Simulation summary

Q: What does PET-OMAD-S (machine-learned potential) give for Zr₂Rh (I4/mcm)?
A: The atomic volume is 19.2 Å3/atom.

Q: What does DFT-PBE give for a sheet of molybdenum disulfide (uniaxially strained in-plane by +1.5%, normal to a shortest lattice vector)?
A: The lowest optical phonon frequency at Γ (imaginary shown as negative) is 273.1 cm⁻¹.

Task: estimate the DFT-PBEsol result for NaInS₂ (R-3m) (+2% (0001) biaxial strain) (remark: without LO-TO splitting).
Answer: maximum zone-center phonon frequency (no LO-TO splitting) 272 cm⁻¹
When NaInS2 (rhombohedral layered, R-3m) is measured, the highest zone-centre phonon is 293 cm⁻¹ (film, 300 K, Raman).

Task: estimate the HSE06@PBE result for ordered Sn₀.₅Ge₀.₅O (P4/nmm) (+3% (001) biaxial strain).
Answer: calculated band gap 1.86 eV